## LiScZn2Si2 (P-3m1)
PBE results
ρ_calc: 4.17 g cm⁻³
energy relative to competing phases: 22 meV/atom
cohesive energy per atom: 3.21 eV/atom
density of states at the Fermi level: 0.22 per eV per atom

## InBaNaSb2 (I-4m2, tetragonal)
r²SCAN results
ρ_calc: 5.33 g cm⁻³
energy relative to competing phases: 40 meV/atom
cohesive energy per atom: 2.87 eV/atom
density of states at the Fermi level: 0.01 per eV per atom

## Lu3TlC (Pm-3m)
r²SCAN results
shear modulus μ: 82 GPa
E: 191 GPa

## NiTb2KO5 (Pnma, orthorhombic)
r2SCAN+U results
ρ_calc: 6.86 g cm⁻³
energy relative to competing phases: 39 meV/atom

## Cu3PO4 (Pmn21, orthorhombic)
r²SCAN results
ρ_calc: 5.14 g cm⁻³
energy relative to competing phases: 136 meV/atom
cohesive energy per atom: 4.52 eV/atom

## NiRb2Br6 (Fm-3m, cubic)
r2SCAN+rVV10 results
volume: 29.2 Å³/atom

## AlYSiSe (P3m1, trigonal)
HSE06 results
net magnetization: 0.00 μB per atom

## ReMn2Cl7 (C2, monoclinic)
r2SCAN+rVV10 results
remark: the magnetic order is undecided
net magnetization: 0.00 μB per atom

## Ga3Ti (P63/mmc, hexagonal)
r²SCAN results
volume: 15.8 Å³/atom
observed: Ga3Ti (I4/mmm): volume 15.75 Å³/atom (diffraction)

## MoSBr (F-43m, cubic)
HSE06 results
calculated VBM–CBM gap: 1.83 eV

## Mn2RbCs2F9 (C2, monoclinic)
r2SCAN+U+rVV10 results
ρ_calc: 4.37 g cm⁻³

## IrFeO3 (R3c, rhombohedral)
r²SCAN results
ρ_calc: 9.35 g cm⁻³
cohesive energy per atom: 5.19 eV/atom

## BeCs2SiO4 (F-43m, cubic)
r2SCAN+rVV10 results
formation energy: -2.64 eV/atom

## LiOH·H2O (C2/m)
r2SCAN+rVV10 results
volume: 7.3 Å³/atom
observed: volume 7.59 Å³/atom (diffraction)

## MgSrLi2F6 (R3, rhombohedral)
HSE06 results
calculated direct band gap: 9.50 eV
ρ_calc: 3.38 g cm⁻³
energy relative to competing phases: 79 meV/atom

## FeBe3 (P3m1), double counting: fixed, kelvin: 600
PBEsol+DMFT at 600 K with a fixed double counting, paramagnetic results
DMFT gap in the paramagnetic phase: 0.0 eV
ratio of the DMFT effective mass to the band mass: 2.0
Sommerfeld coefficient γ per formula unit from DMFT: 14.9 mJ/(mol K²)
largest long-lived local moment of the paramagnet along a single axis from dynamical mean-field theory: 0.9 Bohr magnetons
max. local √⟨m_z²⟩ (DMFT): 1.88 Bohr magnetons

## BaCaCl4 (P21/c)
r2SCAN+rVV10 results
volume: 30.0 Å³/atom

## SnScCsO4 (C2/m, monoclinic)
r²SCAN results
compression modulus: 69 GPa

## CCl4 (I-42m, tetragonal)
r2SCAN+rVV10 results
formation energy: -0.31 eV/atom

## Li9Co2Al3 (P4/mmm)
PBE results
net magnetization: 0.04 μB per atom

## Cs3CuCl5 (C2/c)
r2SCAN+rVV10 results
remark: the magnetic order is undecided
net magnetization: 0.11 μB per atom

## Na2Ni(SeO4)2·2H2O (P-1, triclinic)
r2SCAN+U results
site magnetic moment (max.): 1.72 Bohr magnetons
spontaneous magnetization: 0.00 T
E(lowest non-FM order) − E(FM): -1 meV per magnetic atom

## Li2SnO3 (C2/c)
r²SCAN results
ρ_calc: 5.15 g cm⁻³
cohesive energy per atom: 4.55 eV/atom
observed: Li2SnO3 (β, C2/c): density 4.98 g/cm³ (single crystal, X-ray density, X-ray diffraction)

## ThLiF5 (P212121, orthorhombic)
r²SCAN results
ρ_calc: 6.45 g cm⁻³
energy relative to competing phases: 59 meV/atom
cohesive energy per atom: 5.74 eV/atom

## Na5AuI4 (I4/mmm)
r²SCAN results
ρ_calc: 4.20 g cm⁻³
energy relative to competing phases: 57 meV/atom
cohesive energy per atom: 2.58 eV/atom

## Gd2WO6 (Ccce)
r²SCAN results
formation energy: -3.22 eV/atom
observed: Gd2WO6 (C2/c): formation enthalpy -2824 kJ/mol, or -3.252 eV/atom

## ordered Rb0.7K0.3Cl (Cm, monoclinic)
r2SCAN+rVV10 results
ρ_calc: 2.36 g cm⁻³
energy relative to competing phases: 63 meV/atom
cohesive energy per atom: 3.31 eV/atom

## AlAsO4 (I41md, tetragonal)
derived from r2SCAN and from AFQMC on cohesion (with the RPA's size correction) results
AFQMC cohesive energy density: 0.576 eV/Å³

## Fe2BaGeP (I4mm, tetragonal)
r²SCAN results
site magnetic moment (max.): 2.51 Bohr magnetons
spontaneous magnetization: 0.00 T
abs(P(EF)): 0.0 %
E(lowest non-FM order) − E(FM): -144 meV per magnetic atom

## PdNiRb2F6 (P4/mmm, tetragonal)
r2SCAN+U results
ρ_calc: 5.07 g cm⁻³
energy relative to competing phases: 10 meV/atom

## BaNb2V2O11 (R-3m)
r²SCAN results
volume: 15.7 Å³/atom

## BaN6 (P21/m, monoclinic)
r2SCAN+rVV10 results
volume: 15.9 Å³/atom